We ran DFT (r2SCAN) on SrGa2B2O7 (Cmcm, no. 63) and found that its calculated band gap is 4.85 eV.
We ran DFT (r2SCAN) on Ba2CuZn (P63/mmc, no. 194) and found that its resistivity at 300 K of a square wire 8 nm wide in r2SCAN, with any correction for spin-orbit coupling is 62.0 μΩ cm, its Drude lifetime of the electrons at 300 K in r2SCAN, with any correction for spin-orbit coupling is 8.4 fs, its phonon-limited resistivity at 77 K by Ziman's formula in r2SCAN, with any correction for spin-orbit coupling is 10.80 μΩ cm, its plasma energy in r2SCAN, with any correction for spin-orbit coupling is 3.48 eV, its rise of the phonon-limited resistivity with temperature at 300 K in r2SCAN, with any correction for spin-orbit coupling is 0.340 % per K and its ratio of the highest to the lowest resistivity by direction is 1.19.
We ran DFT (r2SCAN) on Hf2NbC3 (P-3m1) and found that its net magnetic moment is 0.00 μB per atom.
We ran DFT (r2SCAN) on RbAu3Sn4 (P4/mmm, no. 123) and found that its volume is 26.1 Å³ per atom.
We ran hybrid DFT (HSE06) on Li3LuO3 (R-3, no. 148) and found that its net magnetic moment is 0.00 μB per atom.
When Tl4Mg3F10 (I4/mmm) is calculated with HSE06+D3, the calculated least direct gap is 4.60 eV, the density is 7.23 g/cm³ and the energy above competing phases is 0 meV/atom.
We ran r²SCAN+rVV10 on Sc3AuO (I4/mcm, no. 140) and found that its bulk modulus is 125 GPa.
When CdSe (P3221, no. 154) is calculated with DFT (r2SCAN), the shear modulus is 20 GPa and the Young's modulus is 49 GPa. When CdSe (P63mc) is measured, the shear modulus is 15.3 GPa and the Young's modulus is 42 GPa.
When Mg2Ge3O8 (C2/m, no. 12) is calculated with hybrid DFT (HSE06), the net magnetic moment is 0.00 μB per atom.
We ran r²SCAN+rVV10 on HoAu3Ga7 (R-3c) and found that its formation energy is -0.40 eV per atom.
We ran DFT (r2SCAN) on YCoSi2 (Cmcm) and found that its net magnetic moment is 0.00 μB per atom.
We ran r²SCAN+rVV10 on La3YSe6 (R-3, no. 148) and found that its shear modulus is 15 GPa and its Young's modulus is 41 GPa.
We ran r²SCAN+rVV10 on CoIn4 (Im-3m, no. 229) and found that its largest atomic moment is 1.26 μB, its magnetisation is 0.13 T, its size of the spin polarisation at Fermi level is 2 % and its lead of parallel spins over the best other order is 112 meV per magnetic atom.
We ran DFT (r2SCAN) on ordered MgSiAs0.5P1.5 (C2, no. 5) and found that its lattice thermal conductivity along a at 300 K by the Boltzmann equation in r2SCAN is 19.08 W/(m K), its lattice thermal conductivity along b at 300 K by the Boltzmann equation in r2SCAN is 18.41 W/(m K), its lattice thermal conductivity along c at 300 K by the Boltzmann equation in r2SCAN is 21.04 W/(m K), its free path beyond which half of the heat is carried at 300 K by the Boltzmann equation in r2SCAN is 185.4 nm, its mean lattice thermal conductivity with one isotope of each element at 300 K by the Boltzmann equation in r2SCAN is 20.21 W/(m K) and its share of the heat-carrying phonons' scattering that is by four-phonon collisions at 300 K by the Boltzmann equation in r2SCAN is 6.5 %.
We ran r²SCAN+rVV10 on the (11-1) surface of Dy2GeO5 (C2/c) and found that its surface energy is 1.41 J/m².
We ran hybrid DFT (HSE06) on Zn3BeSe4 (P-43m, no. 215) and found that its calculated band gap is 2.99 eV.
We ran r²SCAN+rVV10 on Cd2Zn2TeSe3 (C2) and found that its volume is 26.6 Å³ per atom.
When AgZn2InTe4 (I-42m) is calculated with r²SCANh, the net magnetic moment is 0.00 μB per atom.
When the (110) Al8BiAs7 surface (F-43m, no. 216) is calculated with DFT (r2SCAN), the surface energy is 0.74 J/m².
When Cu3As (Pm-3m, no. 221) is calculated with DFT (r2SCAN), the bulk modulus is 139 GPa.
When ordered Mg0.75Cd0.25Te (P-43m, no. 215) is calculated with Boltzmann equation in r²SCAN+rVV10, the share of the lattice thermal conductivity that is tunnelling between modes at 300 K by the Boltzmann equation in r2SCAN is 1.46 %, the ratio of the best direction's lattice thermal conductivity to the worst's at 300 K by the Boltzmann equation in r2SCAN is 1.00, the lattice thermal conductivity in its worst direction at 300 K by the Boltzmann equation in r2SCAN is 6.62 W/(m K), the mean width of the phonons, as a share of their frequency, at 300 K by the Boltzmann equation in r2SCAN is 1.07 % and the mean lattice thermal conductivity at 300 K by the Boltzmann equation in r2SCAN is 6.62 W/(m K).
When Y2HgO4 (C2/m, no. 12) is calculated with DFT (r2SCAN), the volume is 14.8 Å³ per atom.
When α-Zr5Si4 is calculated with DFT (r2SCAN), the width of the hyperbolic range of photon energy is 0.00 eV, the chroma C* is 4, the lightness L* is 75, the redness a* is -2, the yellowness b* is 3 and the least plasma energy over polarisations is 1.56 eV.
We ran DFT (r2SCAN) on BaCu3Se3 (Pm-3n) and found that its density is 6.04 g/cm³, its energy above competing phases is 14 meV/atom, its cohesive energy is 3.85 eV/atom and its states at Fermi level is 0.24 per eV per atom.
When LaCrSe3 (Pnma, no. 62) is calculated with DFT (r2SCAN), the volume is 22.8 Å³ per atom.
When the (010) Sc2SiSe surface (Cmcm, no. 63) is calculated with DFT (r2SCAN), the work function is 3.50 eV.
When Pb2(BO3)Br (P321, no. 150) is calculated with DFT (r2SCAN), the calculated least direct gap is 3.81 eV and the calculated band gap with spin-orbit coupling is 3.33 eV. Experimentally, it has a band gap of 3.33 eV (UV absorption edge).
When MgGa2Te4 (I-4, no. 82) is calculated with strained cells' levels (r²SCAN, without spin-orbit coupling), the holes' deformation potential is 1.2 eV.
We ran DFT (r2SCAN) on the (100) Bi3InTa4O16 surface (P2, no. 3) and found that its surface energy is 0.76 J/m².
We ran DFT (r2SCAN) on MgNbFe4 (F-43m, no. 216) and found that its volume is 13.5 Å³ per atom.
We ran Ziman's formula (on r²SCAN's electron-phonon coupling, with PBEsol's spin-orbit correction) on RaNb7O9 (P4/mmm) and found that its rise of the phonon-limited resistivity with temperature at 300 K in r2SCAN, with any correction for spin-orbit coupling is 0.412 % per K.
When shandite Ni3Sn2S2 is calculated with DFT (r2SCAN), the volume is 16.4 Å³ per atom. Experiment gives it a volume of 16.25 Å³/atom (diffraction).